Simulation summary

- NaTl₂VSe₄ [I-4, No. 82]: r²SCAN+rVV10 magnetic moment 0.00 μB/atom
- La₃NiO₆ [P2/m, No. 10]: r²SCAN (remark: the magnetic order is undecided) magnetic moment 0.10 μB/atom
- NaLuSiO4 [Pnma]: HSE06 volume 12.8 Å³/atom
- CaBeVN₃ [P2₁, No. 4]: HSE06 theoretical band gap 2.95 eV
- K₂HgSnSe₄ [I-42m, No. 121]: HSE06 theoretical band gap 2.44 eV [lab value: K2HgSnSe4 (tetragonal): band gap = 2.01 eV]
- RbLaO₂ [R-3m, No. 166]: r²SCAN magnetic moment 0.00 μB/atom
- KSb [P2₁/c, No. 14]: r²SCAN+D3 density 3.58 g/cm³, energy above competing phases -43 meV/atom [lab value: density = 3.52 g/cm³ (X-ray)]
- Ba₂SiO₄ [Imm2, No. 44]: HSE06 magnetic moment 0.00 μB/atom
- Rb3NaBe2F8 [P-3m1]: r²SCAN volume 15.1 Å³/atom [lab value: volume = 15.75 Å³/atom (diffraction)]
- HfIr₃B₄ [P6₃/m, No. 176]: r²SCAN density 15.20 g/cm³, energy above competing phases 20 meV/atom, cohesive energy 7.12 eV/atom, states at Fermi level 0.29 per eV per atom
- CaHgO2 [R-3m]: HSEsol magnetic moment 0.00 μB/atom
- Cs₂CdO₂ [I4/mmm, No. 139]: PBE density 4.55 g/cm³, energy above competing phases -49 meV/atom, cohesive energy 2.76 eV/atom
- Mg2HfTiO6 [R3]: r²SCANh volume 10.7 Å³/atom
- BaPt₂Cd₄ [P4₂/mnm, No. 136]: r²SCAN formation energy -0.55 eV/atom
- Cr₂Se₃ [R-3c, No. 167]: a test of r²SCAN's magnetic order (no splitting calculated) mean altermagnetic splitting in HSE06 0.000 eV
- Mn₂O₃ [R-3, No. 148]: HSE06 volume 10.2 Å³/atom [lab value: Mn2O3 (Ia-3): volume = 10.45 Å³/atom (diffraction)]